DFT results

crystal; space group; case; method; remark; result; lab value
ZnGePAs; R3m; (11-20) face, film thickness 5.9 Å; DFT (PBEsol); -; surface energy 0.76 J/m²; -
Sc2O3; R3m; (11-20) surface, 5.1 Å film; DFT (PBEsol); -; "average nearest-neighbour interatomic distance 1.969 angstrom; film thickness t from the outermost nuclear positions 4.242 angstrom; minimum interatomic distance 1.924 angstrom"; -
Fe5Ni; Cmmm; -; MEAM (force field); -; average volume per atom 11.7 Å³/atom; -
BaNa9; P-6m2; (11-20) surface, 7.8 Å film; WC; -; work function φ 1.66 eV; -
Mg2GeSiO6; R3; -; MS2; -; calculated band gap 4.78 eV; -
In5PAs4; Cm; neutral In vacancy (site 2 of 5), 30-atom cell; DFT (LDA); -; "total magnetic moment per cell 1.004 Bohr magnetons; max. atomic spin moment ms 0.227 Bohr magnetons"; -
Si3CGe2; Cm; -; rev-vdW-DF2; -; near-Fermi-level density of states (DOS, window half-width ≈ 0.4 eV) 0.080 states/eV per atom; -
AgAl6; C2/m; Mg substitutional on Ag (Mg_Ag), 1/4 substitution; DFT (LDA); doubtful: it includes the strain energy of another functional's geometry; substitution energy 0.02 eV; -
TiPtSe3Te; -; As substitutional on Te (As_Te) in a sheet, 1/6 substitution; DFT (PBE); doubtful: it includes the strain energy of another functional's geometry; substitution energy 0.58 eV; -
InGaNAs; P3m1; neutral missing As atom (v_As), 36-atom supercell; DFT (PBE); -; near-Fermi-level density of states (DOS, window half-width ≈ 0.4 eV) 0.094 states/eV per atom; -
Nb2CN; Pmmn; neutral missing N atom (v_N), 32-atom supercell, elemental reference states; DFT (PBEsol); -; formation energy 1.52 eV; -
zinc-blende SiGe; F-43m; (110) face, hydrogen-terminated film, 5.9 Å thick; DFT (PBE); -; EA 3.05 eV; -
FeCrSi2; P2_1; (001) face, film thickness 13.5 Å; DFT (PBEsol); -; calculated band gap 0.00 eV; -
In3Al2GaN6; Cm; C substitutional on N (C_N) (site 4 of 4), 1/24 substitution; PET-OMat-S+D3(BJ) (machine-learned potential); -; substitution energy 3.58 eV; -
CdSbSe3; C2/m; -; PBE0@PBE; -; calculated smallest direct gap 2.035 eV; -
CdZn4S4Se; Cm; neutral Cd antisite on the Zn site (Cd_Zn) (site 3 of 4), 30-atom supercell, elemental reference states; DFT (PBE); -; formation energy 0.37 eV; -
CoNiSi4; R-3m; neutral Co interstitial (Co_i), 24-atom supercell, elemental reference states; DFT (PBE); doubtful: it includes the strain energy of another functional's geometry; formation energy 0.50 eV; -
Ga2Al3Sb5; Cm; -; PET-MAD-S 1.6 (machine-learned potential); -; formation energy per atom -0.25 eV atom⁻¹; -
α-ZrSi; Pnma; neutral Si interstitial, 32-atom cell; DFT (PBE); -; greatest distance moved by any host atom 0.316 angstrom; -
NaSbSSe; R3m; neutral H interstitial, 28-atom cell; DFT (PBE); doubtful; "total magnetic moment per cell 0.245 Bohr magnetons; max. atomic spin moment ms 0.013 Bohr magnetons"; -
CoAuGe2; Pmn21; -; MACE-MPA-0 (machine-learned potential); -; formation energy per atom 0.02 eV atom⁻¹; -
Ge4Si3C; Cm; (010) face, film thickness 7.5 Å; SCAN; doubtful: it includes the strain energy of another functional's geometry; surface energy 1.01 J/m²; -
Pb2TeS; R-3m; (11-20) face, film thickness 4.4 Å; DFT (r2SCAN); -; EA 3.19 eV; -
CdHgSTe; P3m1; -; DFT (PBE); -; average volume per atom 31.4 Å³/atom; -
Zn6SSe5; P3m1; N substituting for S, 1 in 4; DFT (PBE); -; "calculated width of the largest electronic gap close to EF 1.319 eV; calculated occupied-unoccupied gap 0.000 eV"; -
Ta3In; Fm-3m; -; DFT (PBE); -; "ρ 14.44 g/cm³; average nearest-neighbour interatomic distance 2.907 angstrom; unit cell dimension a 6.714 angstrom; average distance d_avg from Ta to the 8 nearest atoms 2.907 angstrom; average distance d_avg from In to the 8 nearest atoms 2.907 angstrom"; -
cubic Cs3AlF6; -; neutral missing Al atom (v_Al), 40-atom supercell, elemental reference states; r2SCAN+D4; -; formation energy 17.87 eV; -
rock-salt InTe; -; -; DFT (r2SCAN); -; average volume per atom 30.2 Å³/atom; volume = 29.22 Å³/atom (diffraction)
GaS; -; neutral missing Ga atom (v_Ga) in a sheet, S-rich limit, 36-atom supercell; DFT (PBE); -; formation energy 2.14 eV; -
BiSb3Se4Te2; -; neutral Se vacancy (site 1 of 4) in a sheet, 20-atom cell; HSE06@PBE; -; "calculated width of the largest electronic gap close to EF 0.680 eV; calculated occupied-unoccupied gap 0.379 eV"; -
IrCoGeSi; P2_1; neutral Ge antisite on the Si site (Ge_Si), 32-atom supercell; DFT (r2SCAN); -; near-Fermi-level density of states (DOS, window half-width ≈ 0.4 eV) 0.410 states/eV per atom; -
Hf4TiSnS12; P-1; -; DFT (LDA); doubtful: it includes the strain energy of another functional's geometry; E_mix (ref. Hf2SnS6 and Hf2TiS6, both C2/m) 15.76 meV per atom; -